Computed values

Task: estimate the LDA result for Pb3Se2Te [Immm, no. 71].
Answer: atomic volume 28.7 Å3/atom

Q: What does AM05 give for orthorhombic PtSi?
A: The atomic volume is 14.8 Å3/atom.
In the lab, PtSi (Pnma) shows a volume of 14.79 Å³/atom (diffraction).

Task: estimate the PBE+D3(BJ) result for Ti2N2ClBr [Pmm2].
Answer: atomic volume 17.3 Å3/atom

Q: What does rev-vdW-DF2 give for Ge2SbBiS5 [P3m1]?
A: The atomic volume is 22.9 Å3/atom.

Q: What does PET-OMat-S (machine-learned potential) give for Pb3C2Ge [P3m1, no. 156]?
A: The atomic volume is 23.5 Å3/atom.

Q: What does PET-OMat-S (machine-learned potential) give for Cs2IrCl6 [Fm-3m, no. 225]?
A: The atomic volume is 32.5 Å3/atom.

Task: estimate the SevenNet-l3i5 (machine-learned potential) result for PtSn4 [Ccce, no. 68].
Answer: atomic volume 24.8 Å3/atom
When PtSn4 (Ccce) is measured, the volume is 23.39 Å³/atom (diffraction).

Q: What does SevenNet-l3i5 (machine-learned potential) give for α-CdSO4?
A: The atomic volume is 13.1 Å3/atom.
When CdSO4 (Pmn21) is measured, the volume is 12.12 Å³/atom (diffraction).

Q: What does r2SCAN give for MgZnSi2O6 [R3]?
A: The atomic volume is 8.9 Å3/atom.

Task: estimate the rev-vdW-DF2 result for ZrSSe [P-3m1, no. 164].
Answer: atomic volume 23.8 Å3/atom

Task: estimate the PET-MAD-S 1.6 (machine-learned potential) result for SnP [I4mm].
Answer: atomic volume 22.4 Å3/atom

Task: estimate the PBE result for C49 TiSi2.
Answer: atomic volume 14.4 Å3/atom
Experimentally, TiSi2 (Fddd) has a volume of 14.14 Å³/atom (diffraction).

Q: What does MACE-MPA-0 (machine-learned potential) give for β-Li2SO4 [P21/c]?
A: The atomic volume is 12.4 Å3/atom.
When it is measured, the volume is 11.70 Å³/atom (diffraction).

Q: What does PET-OMat-S (machine-learned potential) give for Mg3NiO4 [Pm-3m, no. 221] (remark: not the ground state)?
A: The atomic volume is 9.6 Å3/atom.

Q: What does PBE give for In2ScN3 [Cmc21]?
A: The atomic volume is 15.5 Å3/atom.

Task: estimate the SevenNet-0 (machine-learned potential) result for Pb4Hf3ZrO12 [I4mm, no. 107].
Answer: atomic volume 14.7 Å3/atom

Task: estimate the PBEsol result for wurtzite AlP.
Answer: atomic volume 20.5 Å3/atom

Task: estimate the PBEsol result for ordered CoGe0.25Si0.75 [Amm2, no. 38].
Answer: atomic volume 11.3 Å3/atom

Q: What does WC give for AlInS3 [R3c]?
A: The atomic volume is 19.6 Å3/atom.

Q: What does PBEsol give for ordered In0.25Al0.75As [I-42m, no. 121]?
A: The atomic volume is 24.0 Å3/atom.

Task: estimate the MACE-MPA-0 (machine-learned potential) result for GaAlO3 [R-3].
Answer: atomic volume 9.3 Å3/atom

Q: What does PBEsol give for cinnabar-type HgSe [P3121]?
A: The atomic volume is 25.4 Å3/atom.
Experiment gives HgSe (F-43m) a volume of 28.15 Å³/atom (diffraction).

Task: estimate the MACE-MPA-0+D3(BJ) (machine-learned potential) result for rock-salt BaSe [Fm-3m].
Answer: atomic volume 35.9 Å3/atom
Measurements on it find a volume of 35.94 Å³/atom (diffraction).

Q: What does SevenNet-0 (machine-learned potential) give for Ba2TiPbO6 [P4mm, no. 99]?
A: The atomic volume is 15.1 Å3/atom.